Computed values

sinoite (Si2N2O), ε_biax = +1.2% in the (010) plane / PET-OMAD-S (machine-learned potential) / volume: 12.2 Å³/atom; vs expt.: unstrained Si2N2O (Cmc21): volume 11.82 Å³/atom (diffraction)